First-principles data

Task: estimate the DFT (PBE) result for BaMgSi (P4/nmm).
Answer: average volume per atom 28.4 Å3/atom
As measured, it has a volume of 27.88 Å³/atom (diffraction).

Task: estimate the r2SCAN meta-GGA result for YRu₃B₂ (P6/mmm).
Answer: average volume per atom 13.1 Å3/atom
In the lab, YRu3B2 (P6/mmm) shows a volume of 13.13 Å³/atom (diffraction).